Simulation summary

HSE gives Mg4Al [I4/m] a computed electronic band gap of 0.0 eV.
r²SCAN gives ScIn2Ga2N5 [R3m] a computed electronic band gap of 0.9 eV.
HSE predicts that Ni2Sn3 [P-3m1] has a computed electronic band gap of 0.0 eV.
HSE gives CuZn2GaTe4 [I-42m] (+1.6% (100) biaxial strain, out-of-plane dimension fixed) a computed electronic band gap of 1.5 eV.
r²SCANh gives K2LiGaF6 [Fm-3m] a computed electronic band gap of 8.6 eV.
HISS predicts that Sr3MgO [Pm-3m] has a computed electronic band gap of 0.0 eV.
r²SCAN+rVV10 gives IrNiCuAl [F-43m] a computed electronic band gap of 0.0 eV.
HSE predicts that ErAuCu4 [F-43m] (+2.4% (001) biaxial strain) has a computed electronic band gap of 0.0 eV.
WC gives NaScO2 [P63/mmc] a computed electronic band gap of 4.0 eV.
HSE predicts that PbSbO2I [I4mm] has a computed electronic band gap of 2.1 eV. In experiments on PbSbO2I (alloy, I4/mmm), the band gap is 2.48 eV (UV/Vis diffuse reflectance).
WC gives TiRh7 [Fm-3m] (+2% biaxial strain in the (001) plane) a computed electronic band gap of 0.0 eV.
AM05 gives ordered CuAlTe1.5S0.5 [C2] a computed electronic band gap of 1.1 eV.
HSE gives ZrNbGe [I4/mmm] a computed electronic band gap of 0.0 eV.
WC+SOC predicts that VIr [P4/mmm] (keeping the VNi lattice) has a computed electronic band gap of 0.0 eV.
AK13 predicts that ScAlN2 [P-3m1] has a computed electronic band gap of 0.9 eV.
HSE gives TaNb2Au6Pb3 [Cmmm] a computed electronic band gap of 0.0 eV.
HSE gives Cd3Cu [Pmm2] a computed electronic band gap of 0.0 eV.
PBEsol+D3(BJ) gives LiZnAs (lithium zinc arsenide) [F-43m] (keeping the LiZnP lattice) a computed electronic band gap of 0.8 eV. In experiments on unstrained LiZnAs (F-43m), the band gap is 1.5 eV (direct).
r²SCAN predicts that TaVGa2 [Amm2] (+1.6% (001) biaxial strain, out-of-plane dimension fixed) has a computed electronic band gap of 0.0 eV.
OFR2 predicts that NaCl-type calcium telluride (+1.5% (110) biaxial strain) has a computed electronic band gap of 1.7 eV. When unstrained CaTe (Fm-3m) is measured, the optical gap is 4.1 eV.
PBEsol+D3(BJ) gives CsCuCl2 [R-3m] a computed electronic band gap of 3.0 eV.
GGA-PBEsol predicts that LaMoNAs [P4/nmm] (keeping the LaRuNAs lattice) has a computed electronic band gap of 0.0 eV.
HSE gives Zr2Te [P63/mmc] a computed electronic band gap of 0.0 eV.
r²SCAN gives NaBO2 (sodium metaborate) [Cmc21] a computed electronic band gap of 4.8 eV.